Calculated properties

Compound, Symmetry, System, Functional, Remark, net magnetization [Bohr magnetons per atom], experimental value
MnNi2, Fd-3m, -, OFR2, not the ground state, 1.67, -
L12 FePt3, Pm-3m, ε_biax = -0.8% in the (001) plane, WC, not the ground state, 1.06, "unstrained Fe0.25Pt0.75 (alloy, Fm-3m): saturation moment per atom = 0.94 μB (4.2 K, magnetization)"
NaBaAgVSe4, I-4, -, DFT-PBEsol, -, 0.12, -
TaV2N3, P4/mmm, cell parameters taken from TaNb2N3, DFT-PBEsol, -, 0.16, -
FeAs2O, Pmc2_1, -, M08-HX, -, 0.00, -
wolframite-type NiMoO4, P2/c, +2.4% uniaxial strain along [100], PBEsol+SOC, not the ground state, 0.33, -
FeCoGe4, Cmmm, -, DFT-PBEsol, -, 0.05, -
TiPtS3Se, P3m1, -, DFT (LDA), -, 0.00, -
CrRh2, C2/m, -, DFT (LDA), -, 0.00, -
VOCl, Pmmn, -, r2SCAN+D3(BJ), -, 0.67, -
CaFeO2, C2/m, -, MS-B86bl, -, 0.84, -
Fe2Ni4MgHgN2, I4/mmm, -, DFT-r2SCAN, -, 0.55, -